Compound  Symmetry  System  Theory  Remark  Result  expt.
trigonal WMoSTe3  P3m1, no. 156  -  GGA-PBE  -  calculated energy gap 0.15 eV  -
In3NPAs  P3m1  -  PET-OMat-S (machine-learned potential)  -  bulk modulus K 63 GPa  -
rhombohedral PtNiCu3  R3m, no. 160  -  LDA  -  net spin moment 0.07 μB/atom  -
rock-salt YSb  Fm-3m, no. 225  at the lattice parameters of YBi  GGA-PBE  -  VRH Poisson's ratio 0.226; polycrystalline longitudinal sound velocity 4.002 km s⁻¹; v_t (polycrystal) 2.382 km s⁻¹; Debye characteristic temperature from elastic data 248.2 K  -
rhombohedral RuCo2NiSi8  R3m, no. 160  -  PET-OMat-S (machine-learned potential)  -  ΔE_f -0.39 eV per atom  -
Na2CaZnF6  P4/mmm  -  GGA-PBEsol  -  density ρ 2.960 g cm⁻³; mean nearest-neighbor separation 2.186 Å; lattice constant a 4.240 Å; cell parameter along the c axis 8.281 Å; mean distance between the sodium site and the 12 closest atoms 2.981 Å  -
beta-Si3N4  P63/m  -2.4% biaxial strain in the (0001) plane  non-SCC DFTB (tight binding)  without LO-TO splitting  highest phonon wavenumber at q = 0 (without LO–TO splitting) 1235 1/cm  unstrained Si3N4 (P63/m): highest zone-centre phonon 1047 cm⁻¹ (Raman)
Ni2Cl3Br  C2/m  +3% biaxial strain in the (001) plane, other dimensions held  LDA  -  calculated energy gap 0.42 eV  -